RuPdZn2 (P4/mmm, #123) by DFT-PBEsol → average volume per atom 13.4 Å³/atom
ScZrSiGeAs2 (Pmm2, #25) by HSE12s → average volume per atom 18.5 Å³/atom
YInSc2Te2 (P4mm, #99) by DFT-r2SCAN → average volume per atom 26.5 Å³/atom
marcasite-type IrN2 by DFT-HSE06 → average volume per atom 8.9 Å³/atom
Ba2Cu2CoO2Se2 (I4/mmm, #139) by DFT-r2SCAN (remark: doubtful: the run may have ended in a false, metastable or unconverged electronic or spin state) → average volume per atom 18.4 Å³/atom
CaZr2Ir2 (I4/mmm, #139), +3% biaxial strain in the (001) plane by DFT-HSE06 → average volume per atom 22.9 Å³/atom
TiWCr2 (Fm-3m, #225) by DFT-PBEsol → average volume per atom 13.3 Å³/atom
B3 AlP, +0.5% biaxial strain in the (110) plane by r2SCANh → average volume per atom 20.5 Å³/atom
Pb3SnSeTe3 (P4/mmm, #123) by OFR2 → average volume per atom 31.7 Å³/atom
NbRhPtZn (F222) by DFT-HSE06 → average volume per atom 14.8 Å³/atom
CoFBr (P21/m) by rVV10 → average volume per atom 17.9 Å³/atom
Cu3AsSe4 (P-43m), at 1 GPa by DFT-r2SCAN → average volume per atom 21.1 Å³/atom
Cd3Sc3Sb3SeS2 (Cm, #8) by DFT-r2SCAN → average volume per atom 30.9 Å³/atom
TiZnIn2 (P4/mmm, #123) by DFT-PBEsol → average volume per atom 18.1 Å³/atom
In2Ga2AlSb5 (I-4m2, #119) by DFT-HSE06 → average volume per atom 31.4 Å³/atom
Ag2VPO6 (C2/m, #12), at 6 GPa by DFT-PBEsol → average volume per atom 11.2 Å³/atom; vs expt.: Ag2VPO6 (C2/m) at ambient pressure: volume = 12.33 Å³/atom (diffraction)
Sc2Br4ICl (Cm, #8) by sX-LDA → average volume per atom 30.2 Å³/atom
SnSi7 (Amm2, #38), +1.5% uniaxial strain along [001] by PET-MAD-S 1.6 (machine-learned potential) → average volume per atom 22.0 Å³/atom
Rb2WOCl5 (I4mm) by DFT-HSE06 → average volume per atom 28.3 Å³/atom
Cs3AuF6 (P-1, #2), at 4 GPa by PET-OMat-S (machine-learned potential) → average volume per atom 20.9 Å³/atom
FeCo3B2 (Fmm2, #42) by DFT-PBEsol → average volume per atom 8.5 Å³/atom
LaPdIn2Si (Imm2, #44) by DFT-PBEsol → average volume per atom 21.5 Å³/atom
VCrNbC3 (C2) by DFT-r2SCAN (remark: doubtful) → average volume per atom 9.8 Å³/atom
CuAgZnSiSTe3 (P1, #1) by optB88-vdW → average volume per atom 26.4 Å³/atom
Cs3Au2I (Immm, #71) by DFT (LDA) → average volume per atom 45.0 Å³/atom
LiSrCuF6 (P312, #149) by DFT-r2SCAN → average volume per atom 13.1 Å³/atom
KAs4O6I (P6/mmm, #191) by PET-MAD-S 1.6 (machine-learned potential) → average volume per atom 18.7 Å³/atom; vs expt.: volume = 18.35 Å³/atom (diffraction)
Sc2GaAl3 (R-3m) by DFT-HSE06 → average volume per atom 17.8 Å³/atom
PbMg3Zn2Se6 (Cm, #8) by DFT-PBEsol → average volume per atom 24.4 Å³/atom
SrAuZn2Ga (Imm2, #44) by DFT-r2SCAN → average volume per atom 20.7 Å³/atom
GaAlAsSb (P3m1, #156), at 2 GPa by PET-OMAD-S (machine-learned potential) → average volume per atom 24.8 Å³/atom
HgInPTe (R3m, #160), +3% biaxial strain in the (10-10) plane by DFT (LDA) → average volume per atom 29.9 Å³/atom